| Formula | Space group | Case | Method | Remark | Result | experiment |
|---|---|---|---|---|---|---|
| HfZr2TiN4 | Fmmm | - | BLYP | - | theoretical electronic band gap 0.00 eV | - |
| PrRu3C2 | P6/mmm | - | PET-OMat-S (machine-learned potential) | - | K0 240 GPa | - |
| PbSnSSe | P4/mmm | -1% uniaxial deformation along [110] | LDA | - | average volume per atom 25.2 Å3/atom | - |
| NbTiAlC | P3m1 | - | PBE | - | electronic density of states near the Fermi level (within about 0.4 eV) 0.365 states/eV per atom | - |
| Sr2CaWO6 | Fm-3m | - | vdW-DF-cx | - | theoretical lowest direct bandgap 2.803 eV | Sr2CaWO6 (P21/c): band gap = 3.6 eV (powder, diffuse reflectance) |
| AuSbS2 | P4mm | +1.2% uniaxial strain along [110] | PBE+D3(BJ) | - | lowest zone-center optical phonon frequency (negative if imaginary) 57.77 1/cm | - |
| ReHfTe4 | P3m1 | - | rev-vdW-DF2 | - | average volume per atom 27.8 Å3/atom | - |
| ordered Si0.5Ge0.5 | Cm | - | GFN1-xTB (tight binding) | - | average volume per atom 23.1 Å3/atom | - |
| Ti3AlC2 | P63/mmc | +3% uniaxial strain along [11-20], other dimensions held | PBE | - | electronic density of states near the Fermi level (within about 0.4 eV) 0.330 states/eV per atom; strain energy Es 11.74 meV atom⁻¹; σ_uniaxial (tensile > 0) 9.617 GPa | - |
| Cu2WS2Se2 | Fmm2 | +1.6% strain along [010], no Poisson relaxation | PBE+D3(BJ) | - | theoretical electronic band gap 1.13 eV | - |
| SD-Li2PNO2 | - | under biaxial strain of +3% in the (010) plane | PBEsol | without LO-TO splitting | highest optical phonon frequency at Γ 1060 1/cm | - |
| NbSSe | - | 2D slab, +3% in-plane uniaxial strain perpendicular to the shortest lattice vector | PBE | - | electronic density of states near the Fermi level (within about 0.2 eV) 0.916 states/eV per atom; strain energy Es 8.244 meV atom⁻¹; in-plane uniaxial stress (+ tensile, − compressive) 2.511 N/m | - |
| hexagonal close-packed zirconium | - | +0.5% uniaxial deformation along [0001] | PET-OMAD-S (machine-learned potential) | - | average volume per atom 22.5 Å3/atom | unstrained Zr (P63/mmc): volume = 23.28 Å³/atom (diffraction) |
| PtMo3Te8 | Pmm2 | under biaxial strain of -0.75% in the (010) plane | LDA | - | theoretical electronic band gap 0.00 eV | - |
| GeSi2N4 | P21/m | - | PBEsol | - | shortest N nearest-neighbour distance 1.732 Å; maximum first-shell bond length around nitrogen 1.851 Å | - |
| CuAlF4 | Cmmm | at p = 0.5 GPa | PBE+D3(BJ) | - | maximum first-shell bond length around copper 2.172 Å; (V − V0)/V0 -1.229 % | - |
| MoReTe4 | P-6m2 | - | PBE | - | net magnetization 0.11 μB/atom | - |
| hexagonal zinc selenide | - | under biaxial strain of -3% in the (0001) plane | WC | - | harmonic average of the effective mass of holes over crystal directions 0.235 m_0 | unstrained ZnSe (zincblende, F-43m): hole mass = 0.6 m_e |
| rhombohedral antimony selenide | - | - | vdW-DF-cx | - | average volume per atom 27.2 Å3/atom | Sb2Se3 (Pnma): volume = 27.09 Å³/atom (diffraction) |
| MoVSe4 | P-6m2 | - | rev-vdW-DF2 | - | D_calc 6.314 g/cm^3; average nearest-neighbor distance ⟨dNN⟩ 2.516 Å; unit cell dimension a 3.312 Å; cell parameter along the c axis 12.81 Å; mean bond length between the Se site and its 3 nearest neighbours 2.516 Å | - |
| Ga3Al2N4As | R3m | - | PBE | - | average volume per atom 13.6 Å3/atom | - |
| GeZrO3 | Pm-3m | - | HSE06 | - | theoretical lowest direct bandgap 2.833 eV | - |
| lanthanum scandate (LaScO3) | P3m1 | - | PBE | - | average volume per atom 14.1 Å3/atom | LaScO3 (Pnma): volume = 13.31 Å³/atom (diffraction) |
| Nd2Ti2O5Se | P4/mmm | - | SevenNet-l3i5 (machine-learned potential) | - | average volume per atom 14.5 Å3/atom | - |
| TiPdGe | P4/nmm | - | WC | - | electronic density of states near the Fermi level (within about 0.2 eV) 0.792 states/eV per atom | - |
| Zr3SiO8 | P-4m2 | - | PW91 | - | theoretical electronic band gap 1.71 eV | - |
| molybdenum diphosphide (MoP2) | C2/m | - | PBEsol | - | shortest P nearest-neighbour distance 2.197 Å; maximum first-shell bond length around phosphorus 2.760 Å | - |
| MgScGaO4 | R3m | - | BLYP | - | theoretical lowest direct bandgap 3.408 eV | - |
| NaAgB2S4 | I422 | - | PBEsol | - | E_f -0.44 eV per atom | - |
| Ga3P2As | P3m1 | under biaxial strain of +1.6% in the (0001) plane | CHGNet 0.3.0+D3(BJ) (machine-learned potential) | - | average volume per atom 21.1 Å3/atom | - |
| Li5AgO2S | P4/mmm | -1.5% uniaxial deformation along [100] | PBE | - | theoretical electronic band gap 2.56 eV | - |
| Zr3Mo2AlN6 | P3m1 | - | PBEsol | - | unit cell dimension a 2.965 Å; cell parameter along the c axis 16.87 Å; D_calc 7.455 g/cm^3; average nearest-neighbor distance ⟨dNN⟩ 2.181 Å; shortest N nearest-neighbour distance 2.032 Å; maximum first-shell bond length around nitrogen 2.297 Å | - |